LaScNb2O8 (space group I-4) by PBE => theoretical largest Eg near the Fermi energy 3.466 eV, theoretical occupied-unoccupied gap 3.466 eV
PbSnS2 (space group R-3m), (10-10) surface, 7.1 Å film by PBE => electron affinity χ 4.04 eV
rutile IrO2, (001) facet, 4.7 Å film by PBE => surface energy per unit area 2.64 J/m2
Ti2NbVO8 (space group Immm) by LAK => net spin moment 0.17 Bohr magnetons per atom
ordered InP0.5As0.5 (space group P1), S_P center (site 3 of 3), 1 in 6 by PET-MAD-S 1.6 (machine-learned potential) => substitutional energy -0.49 eV
Mg2GeSiO6 (space group R3), Cu_Mg center (site 2 of 2), 1 in 8 by LDA => net spin magnetic moment per cell 0.999 μ_B, largest on-site spin moment 0.610 μ_B
ZrCoBi (space group F-43m), Bi_Zr^{0} center, 48-atom cell, from the pure elements by r²SCAN+rVV10 (remark: doubtful: it includes the strain energy of another functional's geometry) => energy of formation 3.06 eV
Pb2HfTiO6 (space group P4/mmm) by PBEsol => theoretical density 9.448 g/cc, mean nearest-neighbour (NN) spacing 2.145 Å, cell parameter a 5.662 Å, lattice constant c 4.039 Å, average distance from Pb to its 12 nearest neighbors 2.840 Å
VMnCrAlO6 (space group R3) by r2SCAN (remark: doubtful: it includes the strain energy of another functional's geometry) => E_form -2.58 eV/atom
rutile HfO2 (space group P42/mnm), (001) facet, 19.4 Å film by vdW-DF-C09 (remark: doubtful: it includes the strain energy of another functional's geometry) => surface energy per unit area 2.17 J/m2
InGaSSe (space group Cm), freestanding sheet, 1 layer by HSE06@PBE (remark: doubtful) => VBM depth below vacuum 6.45 eV
AuBr (space group Fddd), S_Br center, under +2% of biaxial strain in the (110) plane, 1 in 16 by r2SCAN => net spin magnetic moment per cell 1 μ_B, largest on-site spin moment 0.398 μ_B
fct CoPt, (101) facet, 10.9 Å film by LDA => net spin moment 1.16 Bohr magnetons per atom
chalcopyrite CuAlSe2, (110) facet, 4.0 Å film by r²SCAN0 => electron affinity χ 2.63 eV
TiAl2 (space group Cmmm), (100) surface, 5.9 Å film by PBE => DOS within ~0.2 eV of EF 0.700 states/eV per atom
AuGaAl (space group F-43m) by PET-OMat-S (machine-learned potential) (remark: without LO-TO splitting) => highest optical phonon frequency at Γ 207 cm^-1
B2 W0.5Mo0.5 by PBEsol => DOS within ~0.2 eV of EF 0.519 states/eV per atom, mean Fermi velocity ⟨vF⟩ 6.421 10⁵ m/s
HfGeO4 (space group I41/a), Ga substituting for Ge, 1 in 4 by PBEsol => substitutional energy 1.63 eV
dhcp Co (space group P63/mmc), (0001) facet, 6.0 Å film by PBEsol => E_vac − EF 5.15 eV [lab value: Co (hcp, P63/mmc): work function 5.1 eV ((0001) face, 300 K, photoemission)]
β-Si3N4, (0001) facet, 7.2 Å film by HSE06@PBE => theoretical Eg^dir 3.355 eV [lab value: bulk Si3N4 (Fd-3m): band gap 4.85 eV (powder, soft X-ray emission and absorption)]
LaAu (space group Cmcm), (010) facet, 17.0 Å film by r2SCAN => DOS within ~0.2 eV of EF 0.860 states/eV per atom
NbMoN2 (space group P-6m2) by PBE => cell parameter a 2.959 Å, lattice constant c 5.503 Å, theoretical density 8.632 g/cc, mean nearest-neighbour (NN) spacing 2.186 Å, separation of the closest pair of atoms 2.178 Å
In2Ga4P2Sb3As (space group P1) by LDA => mean atomic volume 25.7 A^3/atom
BaCr2As2 (space group I4/mmm), (101) facet, 7.6 Å film by LDA (remark: not the ground state) => E_vac − EF 4.11 eV